compound & symmetry & case & functional & remark & result & experiment \\
\hline
In$_6$Al$_2$N$_7$Sb & No. 8 & - & PET-OMat-S (machine-learned potential) & - & softest optical mode frequency at q = 0 (negative if unstable) 29.69 cm^-1 & - \\
β-GaSe & - & +2.25% shear strain between [1-100] and [0001] & PBE+D3(BJ) & - & m$_h$* (harmonic average over directions) 0.216 m₀; total energy per atom referenced to zero strain 0.360 meV per atom; shear stress τ 0.209 GPa & unstrained GaSe (hexagonal, P63/mmc): hole mass 0.2 m_e (along c) \\
Ba$_8$As$_4$OH$_2$ & No. 139 & - & DFT-PBEsol & - & softest optical mode frequency at q = 0 (negative if unstable) -148.7 cm^-1 & - \\
MgZnO$_2$ & No. 26 & - & rigid-ion Morse (force field) & - & Hill-averaged shear modulus G$_H$ 34.23 GPa; Young's modulus (Voigt–Reuss–Hill average) 94.60 GPa & - \\
Fe$_5$Co$_2$PtNi$_2$ & No. 123 & - & PET-OMat-S (machine-learned potential) & without LO-TO splitting & top zone-centre optical mode 255 cm^-1 & - \\
ilmenite CdSnO$_3$ & No. 148 & +1.5% uniaxial strain along [0001] & DFT (LDA) & - & mean ε$_{trans}$ -0.370 % & - \\
Pb2BiNbO6 & P4/mmm & - & DFT-PBE & - & E$_f$ -1.47 eV per atom & - \\
MgCl2 & P42/mnm & +2% biaxial strain in the (001) plane & SCAN & - & m$_h$* (harmonic average over directions) 1.545 m₀; total energy per atom referenced to zero strain 3.833 meV per atom; average of the two in-plane principal stresses (tension taken as positive) 1.402 GPa & - \\
CrMoN$_2$ & No. 8 & -1.2% biaxial strain in the (100) plane & SCAN & doubtful: the cells may differ in a second way, such as a distortion that only some of them made, so their differences needn't come from the stated change & average DOS within approximately ±0.4 eV of the Fermi level 0.456 states/eV per atom & - \\
W$_2$RhCo$_5$ & No. 38 & +2% biaxial strain in the (100) plane & DFT-PBEsol & - & V/N 12.0 Å³ per atom & - \\
NbFeSb & No. 216 & - & WC & - & calculated VBM–CBM gap 0.53 eV & band gap 0.41 eV (room-temperature FTIR reflectance) \\
Al$_2$PAs & No. 160 & +2.4% biaxial strain in the (0001) plane, other dimensions held & GFN1-xTB (tight binding) & - & total energy per atom referenced to zero strain 12.00 meV per atom; average of the two in-plane principal stresses (tension taken as positive) 3.502 GPa & - \\
MgZnGeO$_4$ & No. 24 & +1.2% uniaxial strain along [010] & rigid-ion Morse (force field) & - & V/N 12.2 Å³ per atom & - \\
Pt2Pd3RuSi3 & Pm & -0.75% uniaxial strain along [100] & vdW-DF & - & average DOS within approximately ±0.2 eV of the Fermi level 0.400 states/eV per atom & - \\
Ca$_2$Au$_2$Pb & No. 127 & +2% uniaxial strain along [110] & DFT-r2SCAN & - & calculated VBM–CBM gap 0.00 eV & - \\
HfPt$_7$Si$_8$ & No. 6 & - & MACE-MPA-0 (machine-learned potential) & - & V/N 15.7 Å³ per atom & - \\